First-principles data

- Al2Si4O10(O2) (space group P-1, No. 2): Boltzmann equation in r2SCAN+rVV10 wave-like tunneling fraction of the lattice thermal conductivity at 300 K from the Boltzmann transport equation with r2SCAN 2.30 %, κ_L,max/κ_L,min at 300 K (r2SCAN, BTE) 12.58, lattice thermal conductivity along the least conductive direction at 300 K (BTE, r2SCAN) 2.45 W/m-K, mean ratio of phonon line width to phonon frequency at 300 K (DFT-BTE, r2SCAN) 1.00 %, average κ_lat (r2SCAN+vdW, 300 K) 19.7 W/m-K
- Cu2MgSiSeS3 (space group Cm, No. 8): Boltzmann equation in r2SCAN wave-like tunneling fraction of the lattice thermal conductivity at 300 K from the Boltzmann transport equation with r2SCAN 2.54 %, κ_L,max/κ_L,min at 300 K (r2SCAN, BTE) 1.18, lattice thermal conductivity along the least conductive direction at 300 K (BTE, r2SCAN) 4.77 W/m-K, mean ratio of phonon line width to phonon frequency at 300 K (DFT-BTE, r2SCAN) 2.73 %, Tr(κ_L)/3 (r2SCAN, T = 300 K) 5.34 W/m-K
- orthorhombic CZGS: Boltzmann equation in r2SCAN wave-like tunneling fraction of the lattice thermal conductivity at 300 K from the Boltzmann transport equation with r2SCAN 2.03 %, κ_L,max/κ_L,min at 300 K (r2SCAN, BTE) 1.22, minimum over directions of the r2SCAN lattice thermal conductivity (LTC) at 300 K 7.57 W/m-K, mean ratio of phonon line width to phonon frequency at 300 K (DFT-BTE, r2SCAN) 2.62 %, average lattice thermal conductivity at 300 K from the Boltzmann transport equation with r2SCAN 8.57 W/m-K
- lead tin telluride PbSnTe2 (space group R-3m, No. 166): Boltzmann equation in r2SCAN+rVV10 wave-like tunneling fraction of the lattice thermal conductivity at 300 K from the Boltzmann transport equation with r2SCAN 21.06 %, κ_L,max/κ_L,min at 300 K (r2SCAN, BTE) 1.03, lattice thermal conductivity along the least conductive direction at 300 K (BTE, r2SCAN) 1.11 W/m-K, mean ratio of phonon line width to phonon frequency at 300 K (DFT-BTE, r2SCAN) 6.49 %, average lattice thermal conductivity at 300 K from the Boltzmann transport equation with r2SCAN 1.14 W/m-K [experiment: Pb0.5Sn0.5Te (alloy, Fm-3m): thermal conductivity = 0.77 W/(m K) (295 K, less the electrons' part)]
- clinopyroxene CaZnGe2O6: Boltzmann equation in r2SCAN wave-like tunneling fraction of the lattice thermal conductivity at 300 K from the Boltzmann transport equation with r2SCAN 12.93 %, κ_L,max/κ_L,min at 300 K (r2SCAN, BTE) 1.78, lattice thermal conductivity along the least conductive direction at 300 K (BTE, r2SCAN) 3.14 W/m-K, mean ratio of phonon line width to phonon frequency at 300 K (DFT-BTE, r2SCAN) 2.44 %, Tr(κ_L)/3 (r2SCAN, T = 300 K) 4.16 W/m-K